{"compound": "Sn3SiO8", "space_group": "C2/m", "system": "-0.5% biaxial strain in the (001) plane", "method": "rigid-ion Morse (force field)", "average volume per atom [Å^3/atom]": 10.9}
{"compound": "Cr1 Re2", "space_group": "P-3m1, no. 164", "system": "(10-10)-plane biaxial strain: -1.2%", "method": "DFT-LDA", "DOS within ~0.2 eV of EF [states/eV per atom]": 1.074, "elastic strain energy [meV/atom]": 6.861, "average in-plane normal stress (+ tensile, − compressive) [GPa]": -7.034}
{"compound": "PtHgIn", "space_group": "P3m1", "system": "P3m1 order with 33% unlike pairs", "method": "r²SCAN", "density ρ [g/cm3]": 12.71, "avg. NN distance rNN [angstrom]": 2.743, "lattice parameter a [angstrom]": 4.590, "lattice parameter c [angstrom]": 10.96}
{"compound": "cubic strontium difluoride", "method": "PET-OMat-S+D3(BJ) (machine-learned potential)", "average volume per atom [Å^3/atom]": 16.5, "experiment": "volume 15.54 Å³/atom (diffraction)"}
{"compound": "AgCuIn", "space_group": "I4mm", "method": "GGA-PBEsol", "average volume per atom [Å^3/atom]": 16.4}
{"compound": "Ba2SrHf3O9", "space_group": "P4/mmm", "method": "r²SCAN", "average volume per atom [Å^3/atom]": 14.4}
{"compound": "Ge3 Ni2 Pt2 Si1", "space_group": "Pm, no. 6", "system": "(001)-plane biaxial strain: +2%", "method": "GGA-PBEsol", "lattice parameter a [angstrom]": 5.548, "unit cell dimension b [angstrom]": 3.628, "lattice parameter c [angstrom]": 5.802, "density ρ [g/cm3]": 10.71, "avg. NN distance rNN [angstrom]": 2.373, "minimum first-shell distance around Ni [angstrom]": 2.271}
{"compound": "GeSi3", "space_group": "P3m1", "system": "+3% biaxial strain in the (0001) plane", "method": "CHGNet 0.3.0 (machine-learned potential)", "average volume per atom [Å^3/atom]": 22.0}